First-principles data

[hybrid DFT (HSE06)] HgCd4SeTe4 (space group R3m), -0.75% biaxial strain in the (0001) plane: theoretical bandgap = 0.77 eV
[LC-ωPBE+SOC] BaSrAgBi (space group #216), at 6 GPa: theoretical bandgap = 3.72 eV
[DFT (r2SCAN)] Ca2Au (space group #139): theoretical bandgap = 0.00 eV
[SCAN] HfPt2O6 (space group #162): theoretical bandgap = 2.08 eV
[r2SCAN+D3(BJ)] BiPO2F6 (space group #2), on the lattice of SbPO2F6: theoretical bandgap = 3.15 eV
[WC] ZrAu (space group P4/nmm): theoretical bandgap = 0.00 eV
[DFT (r2SCAN)] gurimite (Ba3V2O8), -1.5% uniaxial strain along [1-100]: theoretical bandgap = 4.18 eV [observed: unstrained Ba3V2O8 (R-3m): band gap 3.57 eV (powder, UV-vis diffuse reflectance)]
[hybrid DFT (HSE06)] ZrPtCuSn (space group #216): theoretical bandgap = 0.00 eV
[hybrid DFT (HSE06)] YBS3 (space group #12): theoretical bandgap = 2.43 eV
[hybrid DFT (HSE06)] MgZrF6 (space group #148): theoretical bandgap = 9.22 eV
[DFT (r2SCAN)] Ag4CaAs2 (space group #166), on the lattice of Ag4CaSb2: theoretical bandgap = 0.00 eV
[TPSSh] RbLiCdS2 (space group P3m1), on the lattice of CsLiCdS2: theoretical bandgap = 2.37 eV
[WC] BeZn3O4 (space group #121): theoretical bandgap = 1.56 eV
[HISS+SOC] Cu2ZnCl4 (space group #121): theoretical bandgap = 3.93 eV
[non-SCC DFTB (tight binding)] w-BN (space group #186), -3% uniaxial strain along [11-20]: theoretical bandgap = 8.55 eV [observed: unstrained BN (hexagonal, P63/mmc): band gap 5.96 eV (indirect)]
[mTASK] SrBi2O4 (space group #12): theoretical bandgap = 4.07 eV
[GW (G0W0@r2SCAN)] MgTe (space group P42/mnm): theoretical bandgap = 4.04 eV [observed: MgTe (zincblende, F-43m): band gap 3.4 eV (direct, low temperature)]
[MN15-L] MgNbOsGa (space group #216): theoretical bandgap = 0.50 eV
[hybrid DFT (HSE06)] Mg4STe3 (space group #8), +2% biaxial strain in the (001) plane: theoretical bandgap = 2.63 eV
[hybrid DFT (HSE06)] Ca2SeS (space group #166): theoretical bandgap = 3.11 eV
[GW (G0W0@HSE06)] NaAgF2 (space group P21/m), +2% uniaxial strain along [100]: theoretical bandgap = 4.09 eV
[HISS+SOC] MoNi2 (space group Cmcm): theoretical bandgap = 0.00 eV
[revPBE0] In2Al3P5 (space group #119), on the lattice of In2Al3As5: theoretical bandgap = 2.78 eV
[hybrid DFT (HSE06)] LaZn3 (space group #194): theoretical bandgap = 0.00 eV